Calculated properties

| Crystal | Symmetry | Case | experiment | Theory | Remark | Average volume per atom [Å3/atom] |
|---|---|---|---|---|---|---|
| RbVCl6 | C2/m, No. 12 | - | - | r2SCAN | - | 29 |
| VAu4 | C2/m | - | - | PET-OMat-S (machine-learned potential) | - | 17 |
| C16H8N2 | P-1, No. 2 | under 2 GPa | C16H8N2 (P-1) at ambient pressure: volume = 10.38 Å³/atom (103 K, diffraction) | r2SCAN+D4 | - | 9 |
| C2H4FNS | P-1, No. 2 | under 2 GPa | - | HSE06+D3 | - | 10 |
| C10H12N2O8S2 | P-1, No. 2 | - | volume = 10.53 Å³/atom (diffraction) | PET-OMAD-S+D3(BJ) (machine-learned potential) | - | 10 |
| FeCoPt | P63/mmc, No. 194 | under 1.5 GPa | - | PBEsol | - | 12 |
| ordered HgGeAs1.5P0.5 | C2, No. 5 | - | - | r2SCAN | doubtful | 25 |
| NaCaLuF6 | P3, No. 143 | - | - | WC | - | 12 |
| Sc4Pt2AuNi | R-3m, No. 166 | under 8 GPa | - | PBEsol | - | 16 |
| ordered Cd0.4Hg0.6S0.6Se0.4 | R-3m, No. 166 | - | - | MACE-MPA-0 (machine-learned potential) | - | 23 |
| Ti2CoAu | P4/mmm | - | - | r2SCAN+rVV10 | - | 15 |
| Ge3Bi2Te6 | R3m, No. 160 | - | volume = 28.37 Å³/atom (diffraction) | optPBE-vdW | - | 32 |
| KGaSiS4 | I-4, No. 82 | - | - | PBEsol | - | 25 |
| NiAl4 | I4/m | - | - | PBEsol | - | 14 |
| Ga3B5N5P3 | P3m1, No. 156 | - | - | r2SCAN+D3(BJ) | - | 11 |
| CdGe4Se5 | I4/mmm, No. 139 | - | - | HSE06 | - | 22 |
| U3Si | I4/mmm | - | U3Si (Pm-3m): volume = 20.52 Å³/atom (diffraction) | r2SCAN | - | 19 |
| LaY2ScP4 | Imma | Imma order with 46% unlike pairs | - | PBEsol | - | 22 |
| LuNi2Ge2 | I4/mmm, No. 139 | - | - | rVV10 | - | 16 |
| CuIrAl10 | Pmmm, No. 47 | - | - | PBEsol | - | 15 |
| Sr4SO3 | P-43m, No. 215 | - | - | MS-B86bl | - | 26 |
| LiBSe2 | I-42d, No. 122 | - | - | HSE06 | - | 18 |
| InB4N2P3 | R3m, No. 160 | - | - | rev-vdW-DF2 | - | 11 |
| ZrHf2Se4Te2 | P3m1, No. 156 | - | - | rev-vdW-DF2 | - | 27 |
| CsCu2Br3 | Cmcm, No. 63 | - | volume = 29.52 Å³/atom (diffraction) | SevenNet-0 (machine-learned potential) | - | 31 |
| Sc5Ni4Ga | P4/mmm, No. 123 | - | - | r2SCAN | - | 16 |
| PbWF6 | R-3, No. 148 | - | - | PBEsol | - | 18 |
| Co3Ni7 | C2/m | - | - | EAM (force field) | - | 11 |
| LaPtAlGe | Cmcm, No. 63 | +1% uniaxial deformation along [010] | - | PBEsol | - | 21 |
| In2AlAs2Sb | P-3m1, No. 164 | (0001) plane strained biaxially by -1% | - | r2SCAN | - | 23 |
| Fr8ZrSnTe8 | Amm2, No. 38 | - | - | PET-MAD-S 1.6 (machine-learned potential) | - | 52 |
| LuInSn2 | P4/nmm, No. 129 | - | - | r2SCAN+SOC | - | 25 |